CuC2N3 [Cmcm], +1% biaxial strain in the (010) plane by HISS -> calculated energy band gap 4.39 eV
GeO [Imm2], at 1 GPa by HSE06 -> calculated energy band gap 2.97 eV
cadmium orthogermanate (Cd$_{2}$GeO$_{4}$) [#12] by HSE06 -> calculated energy band gap 1.96 eV [experiment: Cd2GeO4 (Pnma): band gap 3.15 eV (powder, photoelectrolysis spectra)]
FeNi$_{3}$Al$_{4}$ [#123], -1.2% biaxial strain parallel to (100) by HSE06 -> calculated energy band gap 0.00 eV
K$_{2}$Li$_{2}$ThO$_{4}$ [#12], -0.75% biaxial strain parallel to (001) by HSE06 -> calculated energy band gap 4.63 eV
RuRh$_{4}$Ga$_{5}$ [#123] by HSEsol -> calculated energy band gap 0.00 eV
Ga7As4Sb3 [R3m], at 4 GPa by HSE06 -> calculated energy band gap 0.42 eV
Ta5NbRu2 [I4/mmm] by HISS -> calculated energy band gap 0.00 eV
Rb$_{2}$AcYTe$_{2}$S$_{2}$ [#10] by r²SCAN -> calculated energy band gap 2.23 eV
HfTaB2 [Amm2] by HSE06 -> calculated energy band gap 0.00 eV
In$_{4}$NSbAs$_{2}$ [#25] by PBEsol -> calculated energy band gap 0.00 eV
CsCuTe [#11] by LDA -> calculated energy band gap 1.60 eV